DFT results

[r2SCAN] rock-salt TiC: volume = 10.1 Å^3/atom; vs expt.: volume 10.13 Å³/atom (diffraction)
[r2SCAN] trigonal Zr2P2S (space group #164): volume = 19.7 Å^3/atom
[PBEsol] hexagonal YGa2 (space group #191), under biaxial strain of +3.6% in the (0001) plane: unit-cell parameter a = 4.310 Å, c-axis lattice parameter = 3.738 Å, ρ = 6.306 g cm⁻³, average nearest-neighbor distance = 2.696 Å, shortest center-to-vertex distance in the Y coordination polyhedron = 3.112 Å, largest Y–ligand distance in the first coordination shell = 3.112 Å; vs expt.: unstrained YGa2 (AlB2 type, P6/mmm): a = 4.217, c = 4.111 Å
[PBEsol] hcp Mg (space group P63/mmc) (remark: doubtful): average Fermi velocity = 9.617 10⁵ m/s
[PET-OMAD-S (machine-learned potential)] tetragonal InBN2 (space group #115), under biaxial strain of +1% in the (001) plane: volume = 10.1 Å^3/atom
[PBEsol on HSE06 bands + SOC] MgO: direction-averaged μe at 300 K = 296.2 cm²/(V s), mean electron mobility in the plane of strain at 300 K = 296.2 cm²/(V s), μe,⊥(300 K) along the strain-plane normal = 296.2 cm²/(V s); vs expt.: electron mobility 10 cm²/(V s) (rocksalt, 300 K, Hall mobility)
[PBEsol] Cd2SSe (space group P-6m2): volume = 21.4 Å^3/atom
[PBEsol] wurtzite BeO (remark: without LO-TO splitting): highest phonon wavenumber at q = 0 (without LO–TO splitting) = 871 1/cm; vs expt.: highest zone-centre phonon 1097 cm⁻¹ (bromellite, Raman)